Calculated properties

Task: estimate the PBE+D3 result for CuO(101) surface (space group P4_2/mmc) (7.7 Å film) (remark: doubtful: it includes the strain energy of another functional's geometry).
Answer: specific surface energy 1.0 J/m2

Q: What does PBE0 give for neutral P_i in AlPS2Se2 (space group P-4) (24-atom cell) (remark: doubtful)?
A: The total spin magnetic moment of the cell is 0.000 μ_B and the largest on-site spin moment is 0.000 μ_B.

Task: estimate the PBEsol result for Mn_Ti in ordered Zr0.5Ti0.5Pt3 (space group P6_3/mmc) (1 in 4).
Answer: electronic DOS in a window of about ±0.4 eV centered on the Fermi energy 0.442 states/eV per atom, spin polarization around the Fermi energy 9.96 %, total spin magnetic moment of the cell 4.46 μ_B and largest on-site spin moment 3.850 μ_B

Task: estimate the optB86b-vdW result for BaSrZr2O6 (space group P4/mmm).
Answer: calculated bandgap energy 3.3 eV

Task: estimate the PBEsol result for Ni2TlS2(101) surface (space group I4/mmm) (10.7 Å film).
Answer: electron work function 4.9 eV

Q: What does PBE give for neutral V_Ti (next to 6 N) in Ti3CN2 (space group P-3m1) (24-atom cell)?
A: The electronic DOS in a window of about ±0.4 eV centered on the Fermi energy is 0.247 states/eV per atom.

Task: estimate the PBEsol result for a sheet of IrRh3As4I4 (remark: doubtful: the cell and its end members may not have kept one structure).
Answer: mixing energy relative to isostructural RhAsI and IrAsI sheets -4.527 meV atom⁻¹

Task: estimate the PBE result for Ga2AlSbAs2(010) surface (space group Imm2) (8.3 Å film).
Answer: EA 3.8 eV

Q: What does PBE give for AlBNP (space group P3m1)?
A: The volume per atom is 12 Å³ per atom.

Q: What does PBE give for C substituting for N in AlN (space group Fm-3m) (12.5% C) (remark: doubtful)?
A: The total spin magnetic moment of the cell is 0.163 μ_B and the largest on-site spin moment is 0.046 μ_B.

Q: What does r2SCAN+SOC give for clausthalite (PbSe)?
A: The volume per atom is 29 Å³ per atom.
Measurements on it find a volume of 28.67 Å³/atom (298 K, diffraction).

Task: estimate the optB88-vdW result for V substituting for W in NbWSe2Te2 (space group P3m1) (1 in 4) (remark: doubtful: it includes the strain energy of another functional's geometry).
Answer: substitution energy -0.6 eV

Q: What does PBEsol give for the (010) surface of AuCuSb (space group Pmm2) (10.5 Å film)?
A: The electronic DOS in a window of about ±0.2 eV centered on the Fermi energy is 0.351 states/eV per atom.

Task: estimate the LDA result for CoCu(11-20) surface (space group P-6m2) (7.4 Å film).
Answer: electronic DOS in a window of about ±0.2 eV centered on the Fermi energy 1.141 states/eV per atom, spin polarization around the Fermi energy -74.66 % and largest on-site spin moment 1.739 μ_B

Q: What does PBEsol give for Ga_Si in ZnSiN2 (space group R3m) (1 in 7)?
A: The substitution energy is 1.0 eV.

Task: estimate the CHGNet 0.3.0 (machine-learned potential) result for V4GaS8 (space group F-43m).
Answer: volume per atom 18 Å³ per atom
Experimentally, it has a volume of 17.34 Å³/atom (diffraction).

Q: What does PBEsol give for a neutral Cu interstitial in HfGeZrTiO8 (space group C2) (24-atom cell) (remark: doubtful: it relaxed to a cell whose proportions differ from the given one's by over 8%)?
A: The calculated maximum bandgap in the neighbourhood of the Fermi energy is 1.586 eV and the calculated energy gap between occupied and unoccupied states is 0.000 eV.

Task: estimate the PBE result for Nb2WMo2(101) surface (space group I4/mmm) (9.4 Å film).
Answer: electron work function 3.6 eV

Task: estimate the PET-MAD-S 1.6 (machine-learned potential) result for ordered In0.5Al0.5N(11-20) surface (space group P3m1) (6.6 Å film).
Answer: specific surface energy 1.5 J/m2

Q: What does PBE give for the (010) surface plane of mohite (Cu2SnS3) (5.8 Å film)?
A: The IP is 4.9 eV.
Measurements on Cu2SnS3 (Cc) find an ionisation energy of 5.18 eV (powder, photoemission yield spectroscopy).

Q: What does r²SCAN give for gamma-CuCl(110) surface (16.8 Å film) (remark: doubtful: the cells may differ in a second way, such as a distortion that only some of them made, so their differences needn't come from the stated change)?
A: The calculated bandgap energy is 1.7 eV.
In the lab, bulk CuCl (F-43m) shows a band gap of 3.39 eV (2 K).

Q: What does SCAN give for a neutral Li-on-Mg antisite in LiMgAs (space group F-43m) (48-atom cell, from the pure elements) (remark: doubtful: it includes the strain energy of another functional's geometry)?
A: The formation energy is 0.9 eV.

Task: estimate the PET-MAD-S 1.6+D3(BJ) (machine-learned potential) result for In3Al2GaN6 (space group Cm).
Answer: VRH shear modulus G 82.30 GPa, aggregate Young's modulus Y (VRH) 212.9 GPa, maximum zone-centre vibrational frequency of the computational cell 781.9 cm⁻¹ and ΔE_mix vs. Cm InGaN2 and Cm InAlN2 -3.425 meV atom⁻¹

Task: estimate the LDA result for Ga4Al2SbPAs4 (space group C2).
Answer: E_f -0.4 eV/atom

Q: What does PBE+D3 give for an ultrathin sheet of Sb2S3 (space group R-3m) (2 layers)?
A: The calculated bandgap energy is 0.5 eV.
When bulk Sb2S3 (Pnma) is measured, the band gap is 1.62 eV.

Task: estimate the PBE result for an ultrathin sheet of WMoS3Se (space group Cm) (2 layers).
Answer: hole eff. mass (directional harmonic avg.) 1.159 mₑ

Q: What does r²SCAN give for Te-I(0001) surface (8.0 Å film)?
A: The specific surface energy is 0.6 J/m2.

Q: What does LDA give for an ultrathin sheet of W3MoS7Te (space group Cm) (2 layers) (remark: doubtful)?
A: The EA is 3.9 eV.

Task: estimate the PBEsol result for Si2CGe(11-20) surface (space group P3m1) (8.5 Å film).
Answer: specific surface energy 0.4 J/m2

Q: What does LDA give for the (11-20) surface of CaSiGe (space group R3m) (9.7 Å film) (remark: doubtful: it includes the strain energy of another functional's geometry)?
A: The specific surface energy is 1.0 J/m2.

Task: estimate the MACE-MPA-0 (machine-learned potential) result for MoGeSi (space group I4mm).
Answer: volume per atom 14 Å³ per atom

Task: estimate the PBE+D3(BJ) result for WSSe (space group R3m).
Answer: volume per atom 19 Å³ per atom